DFT-PBEsol gives CeYRh2P2 (Pc) a computed bandgap of 0.00 eV. BEEF-vdW gives the (100) surface of Fe4Pt4Ni (I4/mmm) (16.1 Å film) a computed bandgap of 0.00 eV. HSE12s gives Zr4ZnCdO (P-1) a computed bandgap of 0.00 eV. MS-PBEl gives the (110) surface of SnTe3 (P4/mmm) (18.9-Å-thick slab) a computed bandgap of 0.00 eV. HISS gives the (10-11) surface of Zn3Ta (P6_3/mmc) (9.4-Å-thick slab) a computed bandgap of 0.00 eV. HSE03 predicts that Pd2Ca4N (I4/mmm) has a computed bandgap of 0.00 eV. DFT-r2SCAN gives the (10-10) surface of Sn6CuAu5 (P-31m) (6.4-Å-thick slab) a computed bandgap of 0.00 eV. DFT-HSE06 gives RhCa2F8 (C2/m) a computed bandgap of 2.16 eV. BEEF-vdW predicts that Zn3Hg2Se2Te3 (R3m) has a computed bandgap of 0.00 eV. DFT-HSE06 predicts that the (100) surface of Cu5AgNi (I4mm) (3.9-Å-thick slab) has a computed bandgap of 0.00 eV. DFT-r2SCAN gives Cu3Ni3Sc2 (R32) a computed bandgap of 0.00 eV. r²SCAN+rVV10 gives the (100) surface of bismuth(III) selenide (P2_1/m) (21.7-Å-thick slab) a computed bandgap of 1.33 eV. Measurements on bulk Bi2Se3 (quintuple-layer structure, R-3m) find a band gap of 0.3 eV (ARPES). DFT-PBEsol predicts that AgYSi (Pnma) has a computed bandgap of 0.00 eV. HSE03 predicts that AgYSe2 (P2_12_12_1) has a computed bandgap of 1.93 eV. DFT (LDA) predicts that In5Cu3Ni2 (Cm) has a computed bandgap of 0.00 eV. DFT-HSE06 gives the (110) surface of FeCrNbTa (P4mm) (8.6-Å-thick slab) a computed bandgap of 0.00 eV. HISS gives Sn6CuLa2 (Amm2) a computed bandgap of 0.00 eV. DFT-r2SCAN gives the (010) surface of Mg2RaS3 (Immm) (13.0-Å-thick slab) a computed bandgap of 2.54 eV. DFT-HSE06 predicts that the (010) surface of Ni2Pt3Co3 (Immm) (9.3-Å-thick slab) has a computed bandgap of 0.00 eV. DFT-HSE06 gives the (11-20) surface of IrKSe2 (R-3m) (7.7-Å-thick slab) a computed bandgap of 1.18 eV. DFT (LDA) gives CdAs2 (P41212) a computed bandgap of 0.63 eV. Experiment gives CdAs2 (I4122) a band gap of 1.0 eV (298 K). DFT (LDA) gives a 2D slab of CrSeI (Pmmn) (3-layer slab) a computed bandgap of 0.00 eV. HSE06@PBE gives Zn5CdTe6 (Cm) a computed bandgap of 1.88 eV. GW (G0W0 from PBEsol) gives ZnHgCd2Te4 (P1) a computed bandgap of 0.88 eV. HSE12s predicts that a (001)-oriented slab of yttrium monosulfide (slab thickness of about 11 Å) has a computed bandgap of 0.00 eV. DFT-r2SCAN gives the (010) surface of UFeSi (Pnma) (7.7 Å film) a computed bandgap of 0.00 eV. N12 gives H2MnOCl2 (Pnma) a computed bandgap of 1.53 eV. HISS predicts that a (11-20)-oriented slab of lead(II) telluride (about 11 Å thick, with germanium in place of the outermost lead) has a computed bandgap of 0.44 eV. HISS+SOC predicts that the (110) surface of Pt2TaMg (P4/mmm) (10.1-Å-thick slab) has a computed bandgap of 0.00 eV. DFT (LDA) predicts that a 2D slab of ordered MoSe1.5Te0.5 (P2/m) (3-layer slab) has a computed bandgap of 0.83 eV. In the lab, MoSe1.5Te0.5 (alloy, P63/mmc) shows an optical gap of 1.42 eV (1 layer, photoluminescence peak). DFT-PBEsol gives the (110) surface of InRh2Y3 (P4/mmm) (9.5-Å-thick slab) a computed bandgap of 0.00 eV. DFT-PBEsol gives Al7Ag2LaCa2 (R-3m) a computed bandgap of 0.00 eV.